[LAK] AgOSY in I-4m2, No. 119: average volume per atom = 19.0 Å³ per atom
[MACE-MPA-0 (machine-learned potential)] CoNiSi2 in Pmc21, No. 26: average volume per atom = 11.9 Å³ per atom
[PET-OMAD-S (machine-learned potential)] BaSrPd4Bi4 in C2/m: average volume per atom = 25.7 Å³ per atom
[CHGNet 0.3.0 (machine-learned potential)] A-type yttrium(III) oxide in P-3m1, No. 164: average volume per atom = 13.9 Å³ per atom [observed: Y2O3 (Ia-3): volume = 14.90 Å³/atom (295 K, diffraction)]